Simulation summary

Q: What does GGA-PBE give for Mg2FeTiO6 (R3)?
A: The mean atomic volume is 10.1 Å³ per atom.

Task: estimate the r²SCAN result for WSrBa2O6 (C2/m).
Answer: mean atomic volume 15.8 Å³ per atom

Task: estimate the r²SCAN+rVV10 result for Fe2O4H (Pmc21).
Answer: mean atomic volume 9.2 Å³ per atom

Task: estimate the GGA-PBE result for Zn2SiS4 (Pmn21).
Answer: mean atomic volume 21.3 Å³ per atom

Q: What does GGA-PBEsol give for manganese tellurite (Pnma)?
A: The mean atomic volume is 12.4 Å³ per atom.

Q: What does r²SCAN+D4 give for (C4H14N2)(ClO4)2 (C2/m)?
A: The mean atomic volume is 9.2 Å³ per atom.
Measurements on (C4H14N2)(ClO4)2 (C2/m) find a volume of 9.68 Å³/atom (296 K, diffraction).

Task: estimate the r²SCAN result for KCu2O3 (I41/amd).
Answer: mean atomic volume 13.7 Å³ per atom

Q: What does r²SCAN give for BaSiO4H2 (Fdd2)?
A: The mean atomic volume is 12.3 Å³ per atom.

Q: What does r²SCAN+rVV10 give for iron(II) sulfide (Imm2)?
A: The mean atomic volume is 14.7 Å³ per atom.
When FeS (P-62c) is measured, the volume is 15.10 Å³/atom (diffraction).

Q: What does r²SCAN+D4 give for SbBrF2 (I-4)?
A: The mean atomic volume is 25.8 Å³ per atom.

Task: estimate the r²SCAN result for V4HgO8 (I4/m).
Answer: mean atomic volume 11.2 Å³ per atom

Q: What does r²SCAN give for MnCuTlF6 (C2/c)?
A: The mean atomic volume is 15.2 Å³ per atom.

Q: What does r²SCAN+U give for V3Cs4F10 (C2/m)?
A: The mean atomic volume is 18.7 Å³ per atom.

Q: What does r²SCAN give for Co2(OH)3Cl (R-3m)?
A: The mean atomic volume is 10.7 Å³ per atom.

Q: What does r²SCAN+rVV10 give for HgTl2Sb2Te5 (R3m)?
A: The mean atomic volume is 32.4 Å³ per atom.

Task: estimate the r²SCAN+rVV10 result for YAgSe2 (P212121).
Answer: mean atomic volume 24.5 Å³ per atom

Q: What does r²SCAN give for CsGaO2 (C2/c)?
A: The mean atomic volume is 21.6 Å³ per atom.

Q: What does GGA-PBE give for AlTaO4 (C2/m)?
A: The mean atomic volume is 12.1 Å³ per atom.
In experiments on it, the volume is 11.73 Å³/atom (diffraction).

Task: estimate the r²SCAN result for RhLaH6 (F-43m).
Answer: mean atomic volume 11.6 Å³ per atom

Q: What does r²SCAN+D4 give for TaSbO3 (P1) (no spin)?
A: The mean atomic volume is 15.3 Å³ per atom.

Q: What does r²SCAN+rVV10 give for FeTcLa2Si2 (P-4m2)?
A: The mean atomic volume is 20.9 Å³ per atom.

Task: estimate the r²SCAN result for Fe2Mg2Ba4O11 (Amm2).
Answer: mean atomic volume 13.3 Å³ per atom

Task: estimate the r²SCAN result for Nb5Hf4B2C8 (R-3m).
Answer: mean atomic volume 11.4 Å³ per atom

Q: What does r²SCAN give for Ba3Zn2Ga4 (P-62m)?
A: The mean atomic volume is 28.7 Å³ per atom.